Compound & Symmetry & Case & Theory & Remark & Result & experiment \\
\hline
rhombohedral Cs$_{4}$AlNbBr$_{12}$ & R$\bar{3}$m & - & SevenNet-l3i5 (machine-learned potential) & - & single-crystal elastic constant C44 2.23 GPa; VRH Poisson's ratio 0.313; longitudinal sound velocity v$_{l}$ (polycrystalline) 1.733 km s⁻¹; polycrystalline shear wave velocity 0.904 km s⁻¹; θ$_{D}$^el 87.90 K & - \\
rhombohedral FeMnSSe & R3m & biaxially strained by +1.2% in the (10$\bar{1}$0) plane & vdW-DF & doubtful & N(E) within ~0.2 eV of E$_{F}$ 0.443 states/eV per atom; electron spin polarization in an energy window around E$_{F}$ 60.55 % & - \\
zinc blende copper(I) chloride & F$\bar{4}$3m & biaxially strained by -1.5% in the (110) plane & PBEsol & - & lowest q = 0 optical phonon frequency ν$_{opt}$ (minus sign if imaginary) 181.7 cm⁻¹ & - \\
trigonal KMgNiO$_{6}$I & P312 & (0001)-plane biaxial strain: +3.6%, cell clamped out of plane & r2SCAN & - & highest spin moment of any atom 1.663 μ_B; E$_{strain}$ 29.13 meV per atom; average in-plane stress (tensile positive) 8.324 GPa & - \\
β-silicon nitride & P6$_{3}$/m & [11$\bar{2}$0], [1$\bar{1}$00] shear strain component = +1.5% & GLLB-SC & - & calculated band gap E$_{g}$ 7.23 eV & unstrained Si3N4 (γ, spinel, Fd-3m): band gap 5.05 eV (direct) \\
SmPd2Ga2 & I4/mmm & - & PBEsol & - & magnetic moment per atom 1.20 μ_B/atom & - \\
rutile TiO2 & P42/mnm & +3% biaxial strain in the (100) plane & rigid-ion Morse (force field) & - & mean atomic volume 10.8 Å3/atom & unstrained TiO2 (P42/mnm): volume 10.41 Å³/atom (diffraction) \\
In$_{4}$SSe$_{2}$Te$_{3}$ & - & isolated sheet & PBE & - & calculated lowest direct bandgap 0.325 eV & - \\